According to r²SCAN, Pd2InAl (space group Fm-3m, #225) has an energy width ΔE of the transparent range above the lowest plasmon resonance of 0.00 eV, a bandwidth of hyperbolic dispersion of 0.00 eV, a C* (CIE L*C*h) of 36, a lightness L* of 67, a colour coordinate a* of 36 and a CIELAB b* of 1.
At the GGA-PBEsol level, Rb2Te2Br (space group I4/mmm) shows a calculated VBM–CBM gap of 0.00 eV.
At the anisotropic Eliashberg theory in PBEsol level, MoP (space group I41md) shows a critical temperature within the anisotropic Migdal–Eliashberg formalism of 3.7 K.
At the r2SCAN+rVV10 level, LiBe2F5 (space group C2, #5) shows an energy relative to the most stable decomposition products of 70 meV atom⁻¹.
According to HSE, CaSO4·2H2O gypsum has a calculated direct band gap of 7.77 eV.
According to r2SCAN, from the optical spectrum, AcBiTe (space group I4/mmm, #139) has an ωp,intra of 4.53 eV.
At the r²SCAN level, CaO2 (space group C2/c) shows an atomic volume of 12.7 Å³ per atom.
According to r²SCAN, BaZrSe2 (space group P4/mmm) has a total magnetic moment per atom of 0.00 μB per atom.
According to r²SCAN, LiBeSb (space group F-43m, #216) has a r2SCAN high-frequency relative permittivity of 11.50.
At the r²SCAN level, FeRh3 (space group P63/mmc) (remark: the magnetic order is undecided) shows a max. atomic moment of 3.40 μ_B, a μ0M of 0.00 T, a magnitude of the spin polarization at the Fermi level of 0.0 % and an energy of the lowest non-ferromagnetic order relative to the ferromagnetic state of -3 meV per magnetic atom.
According to r2SCAN+rVV10, Hf2InN (space group P6_3/mmc, #194) has a signed spin polarisation of the current (majority +, minority −) of 0.0 %, an rms Fermi velocity of 5.59 10⁵ m/s, a minimum plasma frequency over all directions of 3.77 eV, a ρ0λ of 17.3 10⁻¹⁶ Ω m², a best-axis resistivity scaling figure of merit ρ0 × λ of 17.2 10⁻¹⁶ Ω m² and a ρ × λ (worst-case axis) of 17.5 10⁻¹⁶ Ω m².
According to r²SCAN, Nb2GaC MAX phase (space group P63/mmc) has an unscreened plasma frequency ωp from the r²SCAN functional of 4.58 eV, a ρ(300 K) for 8 nm × 8 nm wire from r2SCAN of 29.1 μΩ-cm, an electrical resistivity due to phonon scattering at 77 K, calculated with Ziman's formula and the r2SCAN functional of 2.94 μΩ-cm, a temperature coefficient of the phonon-limited resistivity at 300 K of 0.40 % per K, a r2SCAN Drude scattering time τ at 300 K of 9.8 fs and a ratio of the largest to the smallest principal resistivity calculated with r2SCAN of 2.75.
According to r2SCAN+rVV10, KAlH2F2 (space group P4/mbm, #127) has a total magnetic moment per atom of 0.00 μB per atom.
According to HSE, Li2InGaO4 (space group I-4, #82) has a ΔHf of -1.90 eV atom⁻¹.
According to an optimally tuned hybrid (PBE-based), Si7PH7 (space group P1, #1) has a calculated difference between the minimum direct gap and the fundamental gap with the optimally tuned hybrid functional of 0.00 eV, an optimally tuned αSR of 27.2 % and a spatial spread of the Wannier orbital on which the hybrid functional is tuned of 1.94 Å².
According to r2SCAN+rVV10, NaGeTaO5 (space group C2/c) (remark: without LO-TO splitting) has a highest phonon wavenumber at q = 0 (without LO–TO splitting) of 962 cm-1.
At the GGA-PBEsol level, K2PbSnO3 (space group P2_1, #4) shows a ΔHf of -1.36 eV atom⁻¹.
At the r²SCAN level, inverse Heusler Fe2RhGe shows an rms Fermi velocity of 4.86 10⁵ m/s and a difference in squared plasma frequency (majority spin minus minority spin) of 23.0 eV².
At the GGA-PBEsol level, LiMg2Pt (space group Fm-3m, #225) shows a total magnetic moment per atom of 0.00 μB per atom.
At the r²SCAN level, vacancy-ordered double perovskite Cs2PdBr6 (space group Fm-3m) shows a total magnetic moment per atom of 0.00 μB per atom.
According to HSE, Tl2AgScCl6 (space group C2/m) has a calculated direct band gap of 4.59 eV.
At the r2SCAN+rVV10 level, B4 magnesium selenide shows a ΔHf of -1.45 eV atom⁻¹. Experiment gives MgSe (phase not stated) a formation enthalpy of -65.2 kcal/mol (298 K).
According to self-consistent phonons (a learned potential corrected by PBEsol, on DFT's structure as the potential relaxed it when warm), Ag2CuTaTe4 (space group P-42m) has an average atomic volume at 300 K calculated within SCPH on a PBEsol-corrected potential of 29.43 Å³ per atom and a lattice anharmonicity σ from SCPH at 300 K, structure optimised using a machine-learned force field with a PBEsol correction of 0.25.
At the r²SCAN level, CaF (space group P4/nmm) shows an atomic volume of 21.6 Å³ per atom.
According to r²SCAN, RbZn2PPo (space group I4mm, #107) has a volumetric mass density of 5.61 g/cc, an energy relative to the most stable decomposition products of 53 meV atom⁻¹ and an E_coh of 2.38 eV atom⁻¹.
According to r2SCAN+rVV10, t-zirconium oxide has a modulus of elasticity in shear of 78.6 GPa and an E of 208 GPa. Measurements on ZrO2 (P42/nmc) find a Young's modulus of 200 GPa (tetragonal (Y-TZP), ceramic, yttria-stabilised). Measurements on ZrO2 (monoclinic, P21/c) find a shear modulus of 97 GPa (polycrystal, extrapolated to zero porosity).
At the r2SCAN+rVV10 level, BaAgSb (space group P63/mmc) shows a ΔHf of -0.93 eV atom⁻¹.
According to r²SCAN, LiB3 (space group I4/mcm, #140) has a r2SCAN high-frequency relative permittivity of 6.44.
According to r²SCAN, Mg2PdSb (space group Fm-3m, #225) has a volumetric mass density of 5.93 g/cc, an energy relative to the most stable decomposition products of 259 meV atom⁻¹, an E_coh of 2.88 eV atom⁻¹ and a DOS at the Fermi level of 0.34 per eV per atom.
According to r²SCAN, rutile titania (space group P4_2/mnm, #136) has a total magnetic moment per atom of 0.00 μB per atom.
At the r²SCAN level, 2H-LiNbSe2 shows a volumetric mass density of 5.87 g/cc, an energy relative to the most stable decomposition products of -28 meV atom⁻¹ and an E_coh of 4.51 eV atom⁻¹.
At the DFT-LDA level, dicopper antimonide (space group P4/nmm, #129) (compare: elements) shows a calculated LDA band gap of 0.00 eV. When Cu2Sb (P4/nmm) is measured, the band gap is 0 eV (a metal, no gap).